Calculated properties

compound	symmetry	case	method	result	lab value
FeNbAs	#189	-	DFT-PBE	shear modulus μ 79 GPa; E 208 GPa	-
AlLiS2	#19	-	DFT-r2SCAN	calculated density 1.99 g/cm^3; ΔE vs. competing phases 40 meV per atom; cohesive energy of the solid 4.20 eV/atom	-
Bi2CsBr7	#62	-	HSEsol	volume 35.6 Å^3/atom	-
Ti2BiKO6	#25	-	DFT-HSE06	theoretical direct gap E_g^dir 4.64 eV	K0.5Bi0.5TiO3 (alloy, P4mm): optical gap 3.01 eV (ceramic, direct, UV-visible)
KIr4O8	I4/m	-	DFT-PBEsol	calculated density 9.70 g/cm^3; DOS at E_F 0.84 per eV per atom	-
Li3Mn2P2F	I4mm	-	DFT-r2SCAN	highest magnetic moment on any atom 3.64 μ_B; net magnetization 0.00 T; ferromagnetic stabilization energy relative to the lowest competing magnetic order -570.9 meV per magnetic atom	-
MgBaLi	#63	-	DFT-r2SCAN	calculated density 2.71 g/cm^3; cohesive energy of the solid 1.81 eV/atom; DOS at E_F 0.84 per eV per atom	-
celestine (SrSO4)	Pnma	-	DFT-r2SCAN	calculated density 3.96 g/cm^3; ΔE vs. competing phases -324 meV per atom; cohesive energy of the solid 5.11 eV/atom	density 4 g/cm³ (celestite, specific gravity, rounded)
NaCl-type LaN	-	-	DFT-r2SCAN	volume 18.7 Å^3/atom	volume 18.62 Å³/atom (diffraction)
CsSbAsF7	#4	-	r2SCAN+D3	E_f -2.54 eV/atom	-
HgCeRbSe3	#63	-	r2SCAN+rVV10	E_f -1.44 eV/atom	-
Cu2YAs2	#164	-	DFT-r2SCAN	E_f -0.72 eV/atom	-
AlNi2LiO6	#12	-	DFT-r2SCAN	E_f -1.73 eV/atom	-
Ni2KF6	#162	-	r2SCAN+rVV10	E_f -2.34 eV/atom	-
CdNa2H4	#40	element: H	DFT-r2SCAN	energy above hull (E_hull) of the H-free host framework 51 meV per atom	-
MnCoF8	#2	-	r2SCAN+U	volume 11.9 Å^3/atom	-